Calculated properties

ordered YTa₀.₅Nb₀.₅Se₄ [C2, No. 5]
functional: r2SCAN-L
remark: doubtful: it includes the strain energy of another functional's geometry
formation energy: -1.24 eV/atom

S [C2221]
functional: rev-vdW-DF2
calculated band gap E_g: 1.68 eV
measured: S (Fddd): band gap 2.6 eV (300 K)

Ti₃MoN₂ [C2/m, No. 12], (100) slab, thickness t = 12.7 Å
functional: r2SCAN meta-GGA
density of electronic states g(E) within roughly 0.2 eV on either side of the Fermi level: 0.585 states/eV per atom

Ag8CuIn5 [P3m1], Pt substituting for Ag (site 2 of 8), 12.5% Pt
functional: TASK
density of electronic states g(E) within roughly 0.4 eV on either side of the Fermi level: 0.306 states/eV per atom

MgAl₄O₇ [C2/c, No. 15], neutral missing Al atom (site 1 of 2), 48-atom simulation cell, with respect to the elemental phases
functional: r2SCAN meta-GGA
E_f: 13.01 eV

In3Al2N3As2 [Cm], neutral N vacancy (site 2 of 3), 30-atom cell, from the pure elements
functional: GAM
remark: doubtful: it includes the strain energy of another functional's geometry
E_f: 1.29 eV

Nb5WMn4 [P4/mmm], (101) surface, 12.0 Å film
functional: DFT (PBEsol)
average nearest-neighbor distance: 2.616 angstrom
distance between the top and bottom atomic planes of the slab: 11.25 angstrom
minimum interatomic distance: 2.556 angstrom

BaAgZn₂ [R3̄m, No. 166]
functional: r2SCAN meta-GGA
lattice parameter a: 4.529 angstrom
lattice parameter c: 17.33 angstrom

ZnIn₃AsSe₄ [P1, No. 1], neutral Se interstitial, 36-atom simulation cell, with respect to the elemental phases
functional: r2SCAN meta-GGA
E_f: 1.59 eV

TaMoIr₂Co₄ [Amm2, No. 38], neutral missing Ir atom, 32-atom simulation cell, with respect to the elemental phases
functional: r2SCAN meta-GGA
E_f: 3.13 eV

In₂SbBi [I4̄2d, No. 122], neutral missing Bi atom, 32-atom simulation cell, with respect to the elemental phases
functional: mBEEF
remark: doubtful: it includes the strain energy of another functional's geometry
E_f: 2.50 eV

ordered Sr₀.₅Ca₀.₅Ag [P4/mmm, No. 123], K at the Sr position, sublattice concentration 1/8
functional: DFT (PBEsol)
substitutional energy: 0.90 eV

WRuNi₂ [I4̄m2, No. 119], (100) slab, thickness t = 5.5 Å
functional: HSE06 hybrid DFT
work function Φ: 4.55 eV

calcium hydride [Fm3̄m, No. 225]
functional: TM
V/N: 13.0 Å³/atom
measured: CaH2 (Pnma): volume 12.23 Å³/atom (293 K, diffraction)

CaZnPH [R3̄m, No. 166], (112̄0) slab, thickness t = 4.0 Å
functional: DFT-LDA
remark: doubtful: it includes the strain energy of another functional's geometry
surface energy σ: 0.91 J m⁻²

SrIn₅ [F4̄3m, No. 216], neutral In interstitial, 24-site supercell, μ_In at the In-rich limit
functional: HSE06 hybrid DFT
remark: doubtful: it includes the strain energy of another functional's geometry
E_f: 0.30 eV